1. CaMnFe4O8 (space group F-43m): r2SCAN+U average volume per atom 11.7 Å^3/atom
2. Sc3NbN4 (space group P63/mmc): DFT (r2SCAN) mass per unit volume 5.24 g cm⁻³, energy relative to the most stable decomposition products 144 meV atom⁻¹, cohesive energy Ec 6.59 eV per atom, electronic density of states at the Fermi level N(EF) 0.13 per eV per atom
3. Cu2ZrO5 (space group P21/c): DFT (r2SCAN) mass per unit volume 5.51 g cm⁻³, energy relative to the most stable decomposition products 93 meV atom⁻¹, cohesive energy Ec 5.16 eV per atom
4. Ta3W (space group Immm), (112) surface: DFT (r2SCAN) work function 4.83 eV
5. Y2MnNiSi2 (space group P21/m): DFT (r2SCAN) shear modulus 65 GPa, elastic modulus (E) 159 GPa
6. YCuTeS (space group P21/c): r2SCAN+rVV10 mass per unit volume 6.06 g cm⁻³, energy relative to the most stable decomposition products 17 meV atom⁻¹, cohesive energy Ec 4.88 eV per atom
7. B3 beryllium telluride: r2SCAN+rVV10 K0 61 GPa; vs lab value: bulk modulus = 66.8 GPa (zinc blende (B3), powder, 300 K)
8. MgGeTeO6 (space group P312): r2SCAN+U+rVV10 mass per unit volume 5.53 g cm⁻³